ordered In0.5Al0.5P in P-4m2 was studied in r2SCAN+D3(BJ), where its calculated minimum direct band gap equals 2.134 eV. Experiment gives In0.5Al0.5P (zincblende random alloy, F-43m) a smallest direct gap of 2.6 eV (film, low-temperature optical absorption). Hf3SnO8 in P-4m2 (under 12 GPa pressure) was studied in HSE06@PBE, where its calculated band gap equals 4.23 eV.